DFT results

W2Mo2SSe7 (space group P3m1, trigonal) was studied in DFT-HSE06, where its calculated smallest direct gap equals 1.047 eV.
Within revM06, CsLaTl2I6 (space group R3, rhombohedral) (lattice fixed to that of RbLaTl2I6) (remark: doubtful: it relaxed to a cell whose proportions differ from the given one's by over 8%) is found to have a calculated smallest direct gap of 5.562 eV.
CdZn7S7Se (space group P3m1, trigonal) was studied in DFT-HSE06, where its calculated smallest direct gap equals 1.842 eV.
Within DFT (LDA), rhombohedral BN ((0001)-plane biaxial strain: +1.5%) is found to have a calculated smallest direct gap of 4.474 eV. In experiments on BN (hexagonal (h-BN), P63/mmc), the smallest direct gap is 6.45 eV (film, doped, 300 K, photocurrent excitation spectroscopy).
Within DFT-HSE06, GaAlBAs3 (space group P3m1) (at 5 GPa) is found to have a calculated smallest direct gap of 1.227 eV.
InVO4-V was studied in r2SCANh, where its calculated smallest direct gap equals 2.790 eV.
Within DD-r2SCANH, Au2Al2Se3Te (space group C2, monoclinic) (under 2 GPa pressure) is found to have a calculated smallest direct gap of 2.296 eV.
Rb2Li2ZnCdSe4 (space group C222) (on the lattice of Rb2Li2MgZnSe4) was studied in DD-PBE0, where its calculated smallest direct gap equals 3.170 eV.
Cd2Zn5S4Se3 (space group R3m, rhombohedral) was studied in DFT-HSE06, where its calculated smallest direct gap equals 1.704 eV.
Within DFT (LDA), Pb4SSeTe2 (space group Pmm2, orthorhombic) (remark: doubtful: the gap is so narrow that the bands may be crossed or inverted) is found to have a calculated smallest direct gap of 0.080 eV.
Within r2SCAN0, In2B3N5 (space group I-4m2, tetragonal) is found to have a calculated smallest direct gap of 2.787 eV.
Mo4S5Se3 (space group P3m1) was studied in DFT (LDA), where its calculated smallest direct gap equals 0.544 eV.
Sc2GaN3 (space group C2/m) was studied in GW (G0W0@PBE), where its calculated smallest direct gap equals 2.046 eV.
Within rMS-RPBEl, AsTeBr (space group P6_3mc, hexagonal) (lattice fixed to that of AsSeBr) is found to have a calculated smallest direct gap of 1.018 eV.
Sc2Se3 (space group Immm) (+1% uniaxial strain along [010], other dimensions held) was studied in revM06, where its calculated smallest direct gap equals 3.848 eV. When unstrained Sc2Se3 (Fddd) is measured, the band gap is 2.13 eV.
Within DSH, BaB2HfO6 (space group R-3) is found to have a calculated smallest direct gap of 8.712 eV.